crystal & space group & system & method & remark & result & expt. \\
\hline
FeNbSb half-Heusler & - & +6.75% shear, axes [001] and [110] & PBEsol+U & - & energy relative to the unstrained cell 16.27 meV/atom; shear stress 4.590 GPa & - \\
Sn7ZnO8 & Pmm2 & -1.5% biaxial strain in the (001) plane & DFT-LDA & - & hole mass (harmonic mean over directions) 1.385 m_e & - \\
WGeSiS₆ & P2 & - & HSE06@PBE & - & calculated band gap 0.89 eV & - \\
NbVO₄ & Cmmm & - & r²SCAN & doubtful: it includes the strain energy of another functional's geometry & formation energy -2.70 eV/atom & - \\
Pt₂Ni & Fm-3m & - & EAM (force field) & - & lowest optical phonon at the zone centre (negative if imaginary) 126.4 cm⁻¹ & - \\
zinc blende Si₀.₅Ge₀.₅ & F-43m & +2.4% equibiaxial strain in (110) & GGA-PBE & - & lowest optical phonon at the zone centre (negative if imaginary) 378.1 cm⁻¹ & - \\
CSi₉ & I-4 & - & GFN1-xTB (tight binding) & - & volume 19.3 Å³/atom & - \\
NbHfCo₄Si₄ & Cmmm & +1.6% equibiaxial strain in (010) & GGA-PBE & - & volume 13.4 Å³/atom & - \\
BiTiO3 & R3m & - & LDA+U & - & calculated band gap 0.00 eV & - \\
ScLaO₃ & P2/m & - & SevenNet-0 (machine-learned potential) & - & volume 14.3 Å³/atom & ScLaO3 (Pnma): volume = 13.31 Å³/atom (diffraction) \\
NaLaFeTaO6 & F-43m & - & GGA-PBEsol & doubtful & formation energy -2.50 eV/atom & - \\
AlGa₂PAs₂ & P3m1 & [0001] axis strained uniaxially by -2.4% & GGA-PBE & - & lowest optical phonon at the zone centre (negative if imaginary) 57.99 cm⁻¹ & - \\
GaAlB₂N₄ & Amm2 & [001] axis strained uniaxially by +1% & GGA-PBEsol & - & longest distance from Al to its first shell of neighbours 1.858 Å; mean transverse strain -0.284 % & - \\
K₂HF & P4/mmm & +1% equibiaxial strain in (110) & GGA-PBEsol & - & volume 20.2 Å³/atom & - \\
Zn₂Be₂S₃Se & P3m1 & - & PET-OMat-S (machine-learned potential) & without LO-TO splitting & highest zone-center phonon 587 cm-1 & - \\
ordered Sn₀.₄Ge₀.₆Te & C2/m & +0.5% equibiaxial strain in (001) & GGA-PBEsol & - & longest distance from Ge to its first shell of neighbours 3.028 Å; strain normal to the (001) plane -0.319 % & - \\
Ge2Bi2SeSTe3 & Cm & at 8 GPa & GGA-PBEsol & - & calculated band gap 0.00 eV & - \\
InGaAlP3 & Imm2 & - & GGA-PBEsol & - & density 3.852 g/cm³; mean distance to the nearest neighbour 2.397 Å; lattice constant a 3.946 Å; lattice constant b 3.954 Å; lattice constant c 16.82 Å; mean distance from the P site to its 4 nearest neighbours 2.424 Å & - \\
Ta2Nb3N5 & P-6m2 & - & GGA-PBEsol & - & volume 10.7 Å³/atom & - \\
w-AlN & - & - & DFT-LDA & - & lowest optical phonon at the zone centre (negative if imaginary) 238.9 cm⁻¹; mean electronic relative permittivity 4.476 & electronic permittivity = 4.6 \\
Ta2Nb2C3Si & R3m & +1.5% uniaxial strain along [0001] & MACE-MPA-0 (machine-learned potential) & - & energy relative to the unstrained cell 1.798 meV/atom; uniaxial stress, positive in tension 3.109 GPa & - \\
Al₂YInN₄ & Pmm2 & - & r²SCAN & - & calculated smallest direct gap 0.873 eV & - \\
NbV₂TiO₈ & Pm & +4.5% shear, axes [010] and [100] & GGA-PBE & - & magnetic moment 0.23 μB/atom & - \\
CdCl₂ & Pnnm & - & DFT-LDA & - & volume 23.0 Å³/atom & CdCl2 (R-3m): volume = 24.94 Å³/atom (diffraction) \\